At the HSE06 hybrid DFT level, Sr2Sc2Se5 [Ima2, no. 46] shows a calculated direct gap E_g,dir of 2.234 eV.
At the HSE06 hybrid DFT level, LaMn2SiN [Cmcm, no. 63] ([100] axis strained by +1.5%, remaining dimensions unchanged) (remark: doubtful: the k-points may have missed a band edge, or a crossing of bands) shows a calculated direct gap E_g,dir of 0.217 eV.
At the GW (G₀W₀@r2SCAN) level, Al5P2AsSb2 [R3m] shows a calculated direct gap E_g,dir of 1.403 eV.
According to r2SCAN meta-GGA, a sheet of ZnCl2 has a calculated direct gap E_g,dir of 5.397 eV.
At the HSE06+D3(BJ) level, Li4NI [P4/nmm, no. 129] shows a calculated direct gap E_g,dir of 1.150 eV and a m_h* (harmonic average over directions) of 0.890 m0.
At the r2SCAN+D3(BJ) level, C4H16B5NO11 [P1, no. 1] (under biaxial strain of -0.75% in the (001) plane) (remark: doubtful: the cell isn't fully relaxed) shows a calculated direct gap E_g,dir of 6.141 eV.
According to HSE06+D3, C6H10Cl4N4Pt [P-1, no. 2] (at 1.5 gigapascals) has a calculated direct gap E_g,dir of 4.008 eV.
According to SCAN+rVV10, SnS2 [R-3m, no. 166] has a calculated direct gap E_g,dir of 1.956 eV. Experimentally, SnS2 (P-3m1) has a smallest direct gap of 2.88 eV (optical measurement).
At the HSE06+D3(BJ) level, BaAs2Nb2O9 [I4/mmm, no. 139] shows a calculated direct gap E_g,dir of 2.265 eV and a median optical excitation energy of 7.034 eV.
At the HSE06 hybrid DFT level, B4NP2As [P3m1, no. 156] (at 7.5 gigapascals) shows a calculated direct gap E_g,dir of 0.662 eV.
At the HSE06 hybrid DFT level, YInAl2O6 [Cm] shows a calculated direct gap E_g,dir of 4.417 eV.
According to HSE06 hybrid DFT, BaIn2O4 [P21/m, no. 11] (under biaxial strain of -1.6% in the (100) plane) has a calculated direct gap E_g,dir of 3.959 eV. When unstrained BaIn2O4 (monoclinic, P21/c) is measured, the band gap is 2.8 eV (powder, diffuse reflectance).